Computed values

tetragonal CrO5Ti (space group P4/n) by r2SCAN -> average volume per atom 12.2 Å3/atom
orthorhombic CKNS by r2SCAN -> average volume per atom 21.0 Å3/atom [experiment: volume 20.93 Å³/atom (diffraction)]